Crystal	Symmetry	Functional	Remark	Result	expt.
Ba$_{3}$Zr$_{2}$MoO$_{9}$	C2/m	r2SCAN+U shifted to the HSE06 gap	-	calculated blueshift of the absorption onset from the bandgap 1.89 eV; direct optical absorption onset E$_{onset}$ at 10 μm⁻¹ 3.18 eV; direct absorption coefficient at 589 nm 0.069 per μm; ideal PCE at 0.5 μm absorber thickness (direct transitions only) 1.9 %	-
TiNb$_{6}$Pt	Amm2	r2SCAN	-	Ti-site V$_{zz}$ -0.31 ×10²¹ V/m²; (V$_{xx}$ − V$_{yy}$)/V$_{zz}$ at the Ti site 0.95; magnitude of C$_{Q}$(Ti) 1.86 MHz; highest-frequency Ti NQR line 0.360 MHz	-
Tl$_{2}$PbNb$_{2}$O$_{7}$	C2/m	r2SCAN+rVV10	-	m$_{e}$* 0.73 m₀	-
MgNiSn	F-43m	HSE06	-	calculated energy gap 0.00 eV	-
RbNa$_{2}$CeBr$_{8}$	P2/m	r2SCAN+rVV10	-	formation enthalpy -1.61 eV atom⁻¹	-
CsSrScF$_{6}$	Imma	r2SCAN	-	hole effective mass along the b axis 2.5 m₀	-
RaGaSiH	P3m1	r2SCAN	-	per-atom electron population of the occupied Ga(4s) states 1.1; occupied Ga 4s band centre relative to the VBM -6.70 eV; per-atom electron population of the occupied Ga(4p) states 2.3; occupied Ga 4p band centre relative to the VBM -3.37 eV; per-atom electron population of the occupied Si(3p) states 3.4; occupied Si 3p band centre relative to the VBM -1.51 eV	-
LaMg$_{2}$Sn$_{2}$	P4/mmm	r2SCAN	-	shortest Sn–Sn distance 2.79 angstrom; shortest Mg–Sn distance 2.93 angstrom; shortest La–Sn distance 3.50 angstrom	-
Fe$_{2}$Ti$_{3}$Sn(PO$_{4}$)$_{6}$	P1	r2SCAN+U	-	effective density of states for holes at T = 300 K 1e+21 cm^-3; spacing between the uppermost valence band and the next one of like spin 0.02 eV; depth of the opposite-spin valence-band top below the VBM 2.67 eV	-
CsK$_{2}$InCl$_{4}$	P2/m	r2SCAN+SOC	-	spin-splitting energy ΔE (VB) 0.00 meV; valence-band spin-splitting coefficient α 0.00 eV Å; conduction-band spin splitting Δ$_{c}$ 0.00 meV; k-linear conduction-band spin-splitting coefficient 0.00 eV Å	-
CsRb$_{2}$GaAs$_{2}$	Ibam	r2SCAN+rVV10	-	per-atom electron population of the occupied Cs(5p) states 5.9; occupied Cs 5p band centre relative to the VBM -9.96 eV; per-atom electron population of the occupied Rb(4p) states 6.0; occupied Rb 4p band centre relative to the VBM -12.16 eV; per-atom electron population of the occupied Ga(4s) states 1.1; occupied Ga 4s band centre relative to the VBM -6.07 eV	-
Sc$_{2}$WC$_{2}$	C2/c	r2SCAN	-	wavelength at the reflectance minimum 510 nm; R$_{min}$ at the reflectivity dip 33 %	-
Sn$_{3}$B$_{3}$O$_{7}$F	Pna2$_{1}$	r2SCAN	-	energy spacing of the two uppermost valence bands 0.00 eV	-
Ca3PbF2	Cmcm	HSE06	-	calculated energy gap 1.26 eV	-
CsSrMnI6	P1	r2SCAN+U+rVV10	-	spacing between the uppermost valence band and the next one of like spin 0.25 eV	-
Mn$_{6}$FeIr	P4/mmm	r2SCAN	-	average Bader volume per Mn atom 12.3 Å^3; average Bader volume per Fe atom 14.2 Å^3; average Bader volume per Ir atom 20.9 Å^3	-
orthorhombic CsPbBr3	Pnma	r2SCAN+rVV10	-	K$_{0}$ 19 GPa	bulk modulus 17.5 GPa (orthorhombic perovskite, 300 K, high-pressure synchrotron powder XRD)
CaNH	Pnma	r2SCAN	-	m$_{e}$* 0.38 m₀	-
NdCdCr2O8	I-4m2	r2SCAN+U shifted to the HSE06 gap	-	static index of refraction (electronic only) 2.22; high-frequency relative permittivity 4.93; refractive index n (λ = 589 nm) 1.86; optical birefringence (λ → ∞) 0.204; birefringence at 589 nm 1.956; direct optical absorption onset E$_{onset}$ at 1 μm⁻¹ 1.87 eV	-
C$_{20}$H$_{36}$BrCuN$_{4}$	I-4m2	r2SCAN+rVV10	-	c-axis hole mass m$_{h}$,c 24 m₀	-
AcSeF	P63/mmc	r2SCAN	-	electron DOS effective mass 0.39 m₀; effective density of states at the conduction band edge at 300 K 6.1e+18 cm^-3; gap to the next-higher conduction band 1.71 eV; m$_{h}$ 0.89 m₀; valence band DOS mass 0.95 m₀; effective density of states for holes at T = 300 K 2.3e+19 cm^-3	-
MgAgSn	I4/mmm	r2SCAN	-	per-atom electron population of the occupied Ag(4d) states 9.9; centre of gravity of the occupied Ag 4d states with respect to the Fermi energy -5.26 eV; per-atom electron population of the occupied Sn(5s) states 1.7; centre of gravity of the occupied Sn 5s states with respect to the Fermi energy -7.04 eV; per-atom electron population of the occupied Sn(5p) states 2.9; centre of gravity of the occupied Sn 5p states with respect to the Fermi energy -2.93 eV	-
LiInSe2	R-3m	r2SCAN	-	average Bader volume per Li atom 4.1 Å^3; average Bader volume per In atom 16.4 Å^3; average Bader volume per Se atom 33.2 Å^3	-
Ti$_{4}$CuAuN$_{2}$	P-6m2	r2SCAN	-	K$_{0}$ 178 GPa	-
Sc$_{3}$Pd$_{4}$Cu	R-3m	r2SCAN	elastically unstable	crystal density 7.80 g/cc	-
Rh$_{2}$Si	Pnma	r2SCAN	-	shear modulus of elasticity 80.4 GPa; modulus of elasticity in tension 217 GPa; Poisson ratio (ν) 0.35; crystal density 9.86 g/cc; bulk modulus B 234 GPa; Ranganathan–Ostoja-Starzewski anisotropy index 1.2	density 9.9 g/cm³ (α-Co2Si type)
Co$_{2}$HfGa	P4/mmm	r2SCAN	-	imaginary part of the dielectric constant due to interband transitions at 0.5 eV 19; imaginary part of the dielectric constant due to interband transitions at 0.75 eV 23; imaginary part of the dielectric constant due to interband transitions at 1 eV 20; imaginary part of the dielectric constant due to interband transitions at 1.25 eV 17; imaginary part of the dielectric constant due to interband transitions at 1.5 eV 14; imaginary part of the dielectric constant due to interband transitions at 2 eV 16	-
La2CoAgC	P4/mmm	r2SCAN	-	magnitude of C$_{Q}$(Co) 83.1 MHz; highest-frequency Co NQR line 17.8 MHz; Ag-site V$_{zz}$ -2.56 ×10²¹ V/m²; (V$_{xx}$ − V$_{yy}$)/V$_{zz}$ at the Ag site 0.00; C-site V$_{zz}$ -2.93 ×10²¹ V/m²; (V$_{xx}$ − V$_{yy}$)/V$_{zz}$ at the C site 0.00	-
tetragonal Sr2SmCu2NbO8	I4/mcm, #140	r2SCAN+U	-	average Bader volume per Sr atom 16.3 Å^3; average Bader volume per Sm atom 14.3 Å^3; average Bader volume per Cu atom 9.5 Å^3; average Bader volume per Nb atom 8.8 Å^3; average Bader volume per O atom 12.6 Å^3	-
YAlF$_{6}$	Fm-3m	HSE06	-	calculated energy gap 9.56 eV	-
Sr$_{3}$ZnPtO$_{6}$	R-3c	r2SCAN	-	avg. Bader charge (Sr) 1.60 e; avg. Bader charge (Zn) 1.26 e; avg. Bader charge (Pt) 1.45 e; avg. Bader charge (O) -1.25 e	-
Sc3MgCo2	P4/mmm	r2SCAN	-	shear modulus of elasticity 50.8 GPa; modulus of elasticity in tension 123 GPa; Poisson ratio (ν) 0.21; crystal density 4.17 g/cc; bulk modulus B 71.0 GPa; Ranganathan–Ostoja-Starzewski anisotropy index 0.34	-